Simulation summary

We ran GGA-PBEsol on GeSb2Se2Te2 in R-3m (at 3 GPa) and found that its lattice constant a is 4.030 Å, its lattice constant c is 37.11 Å, its density is 6.961 g/cm³, its mean distance to the nearest neighbour is 2.845 Å, its shortest distance from Te to its first shell of neighbours is 2.843 Å and its longest distance from Te to its first shell of neighbours is 3.040 Å.

When LaBiAl2O6 in P4/mmm is calculated with HSE06@PBE, the theoretical band gap is 4.3 eV.

When MgCdZn4O6 in P2/m (+1.6% isotropic strain within the (001) plane) is calculated with MACE-MPA-0 (machine-learned potential), the volume is 11 Å³/atom.

When K2TaSbO6 in P4/mmm (+3% uniaxial strain along [110]) is calculated with GGA-PBEsol, the mean electron mass is 0.22 m_e.

We ran GGA-PBE on AgAuCd2Bi2 in R3m (+1% isotropic strain within the (0001) plane) and found that its volume is 27 Å³/atom.

We ran GGA-PBEsol on rocksalt tantalum carbide (remark: without LO-TO splitting) and found that its top optical phonon is 562 cm-1.

Measurements on TiO2 (anatase, I41/amd) find an electron mass of 1 m_e (approximate). When titanium dioxide (TiO2) in P3121 is calculated with GGA-PBE, the mean electron mass is 1.19 m_e.

Measurements on unstrained NiP2 (C2/c) find a band gap of 0.73 eV (optical absorption edge at room temperature). We ran HSEsol on monoclinic nickel diphosphide (+1.6% isotropic strain within the (100) plane) (remark: doubtful: the k-points may have missed a band edge, or a crossing of bands) and found that its theoretical band gap is 1.1 eV.

We ran GGA-PBE on Al8C3Sn3 in C2/m (remark: doubtful) and found that its density of states within about 0.4 eV of the Fermi level is 0.250 states/eV per atom.

When a 2D slab of ordered ReSe1.5S0.5 (-1.5% equibiaxial in-plane strain) is calculated with PET-MAD-S 1.6 (machine-learned potential), the energy relative to the unstrained cell is 6.415 meV/atom and the mean in-plane stress, positive in tension is -2.180 N/m.

We ran r²SCAN on Fe2PtNi in Pmmm and found that its density is 12.02 g/cm³, its mean distance to the nearest neighbour is 2.512 Å, its lattice constant a is 2.662 Å, its lattice constant b is 3.627 Å, its lattice constant c is 5.230 Å and its mean distance from the Fe site to its 12 nearest neighbours is 2.615 Å.

We ran optB88-vdW on SnW2MoS8 in P3m1 (-3% uniaxial strain along [11-20], other dimensions held) and found that its theoretical band gap is 0.0 eV.

In experiments on Fe3Pt (Pm-3m), the ordered moment is 2.7 μB (for Fe). When L12 Fe3Pt in Pm-3m is calculated with revPBE, the elastic constant C12 is 174.8 GPa, the elastic constant C44 is 52.18 GPa, the largest spin moment on one atom is 2.740 μB, the Poisson's ratio (Hill average) is 0.446, the longitudinal speed of sound in a polycrystal is 4.251 km/s and the transverse speed of sound in a polycrystal is 1.332 km/s.

We ran HSE on MnSnTe3 in R3 and found that its largest spin moment on one atom is 4.300 μB.

When a sheet of TiTe2 is calculated with GGA-PBE, the mean distance to the nearest neighbour is 2.781 Å, the height between the outermost atoms is 3.489 Å, the lattice constant a is 3.752 Å and the mean distance from the Ti site to its 6 nearest neighbours is 2.781 Å.

We ran r²SCAN+D3(BJ) on a 2D slab of BiSbTe3 and found that its electron affinity is 4.4 eV.